{"formula": "Zr3Ti3Ge2Si", "sg": "P-62m", "xc": "PET-OMat-S (machine-learned potential)", "atomic volume [Å3/atom]": 18.1}
{"formula": "Co21NiPt2", "sg": "Immm", "xc": "SevenNet-l3i5 (machine-learned potential)", "atomic volume [Å3/atom]": 11.3}
{"formula": "MgZn2CoF8", "sg": "P-1", "xc": "MACE-MPA-0 (machine-learned potential)", "atomic volume [Å3/atom]": 12.1}
{"formula": "CsAlSe2", "sg": "Ama2", "xc": "hybrid DFT (HSE06)", "atomic volume [Å3/atom]": 39.5}
{"formula": "NbSn2", "sg": "I4/mcm", "xc": "DFT (r2SCAN)", "atomic volume [Å3/atom]": 22.5, "experiment": "NbSn2 (Fddd): volume 22.19 Å³/atom (diffraction)"}
{"formula": "Ba2Ag2S2Se", "sg": "C2/m", "xc": "DFT (r2SCAN)", "atomic volume [Å3/atom]": 28.6}
{"formula": "B2 YZn", "xc": "DFT (LDA)", "atomic volume [Å3/atom]": 20.7, "experiment": "volume 22.56 Å³/atom (diffraction)"}
{"formula": "InGaAlN3", "sg": "Imm2", "xc": "DFT-PBEsol", "atomic volume [Å3/atom]": 12.3}
{"formula": "ordered Cs0.5Rb0.5NaCdO2", "sg": "C2", "xc": "SevenNet-0 (machine-learned potential)", "atomic volume [Å3/atom]": 19.4}
{"formula": "Ba2Sr2SO3", "sg": "I4/mmm", "xc": "DFT (r2SCAN)", "atomic volume [Å3/atom]": 22.8}
{"formula": "Ti2Cr2C3", "sg": "C2/m", "xc": "CHGNet 0.3.0 (machine-learned potential)", "atomic volume [Å3/atom]": 10.5}
{"formula": "HfNAt", "sg": "Pmmn", "xc": "HSE06+D3", "atomic volume [Å3/atom]": 25.0}
{"formula": "Sc6Al2O", "sg": "Fm-3m", "xc": "SevenNet-0 (machine-learned potential)", "atomic volume [Å3/atom]": 18.6}
{"formula": "FePd4Pt4", "sg": "C2/m", "xc": "MACE-MPA-0 (machine-learned potential)", "atomic volume [Å3/atom]": 15.2}
{"formula": "Cs2SnBr2Cl2I2", "sg": "Fmmm", "xc": "DFT-PBEsol", "atomic volume [Å3/atom]": 36.6}
{"formula": "Pd8Cd5Au3Bi2", "sg": "Cm", "xc": "DFT-PBEsol", "atomic volume [Å3/atom]": 17.3}
{"formula": "MgZn2O3", "sg": "Cc", "xc": "rigid-ion Morse (force field)", "atomic volume [Å3/atom]": 11.8}
{"formula": "ScAl4N5", "sg": "Immm", "xc": "PET-OMat-S (machine-learned potential)", "atomic volume [Å3/atom]": 9.1}
{"formula": "LiMnF4", "sg": "P21/c", "xc": "hybrid DFT (HSE06)", "atomic volume [Å3/atom]": 11.1}
{"formula": "Ti6In2Se", "sg": "Fm-3m", "xc": "hybrid DFT (HSE06)", "atomic volume [Å3/atom]": 18.7}
{"formula": "Y3Ag2Al", "sg": "P-3m1", "xc": "DFT (r2SCAN)", "atomic volume [Å3/atom]": 23.9}
{"formula": "ordered Ga0.25Al0.75As0.5Sb0.25P0.25", "sg": "Pm", "xc": "DFT (r2SCAN)", "atomic volume [Å3/atom]": 23.7}
{"formula": "Ru3Co3Ni2Al4", "sg": "P2/m", "xc": "DFT-PBEsol", "atomic volume [Å3/atom]": 11.9}
{"formula": "TiAu8", "sg": "I4/mmm", "xc": "DFT-PBEsol", "atomic volume [Å3/atom]": 16.9}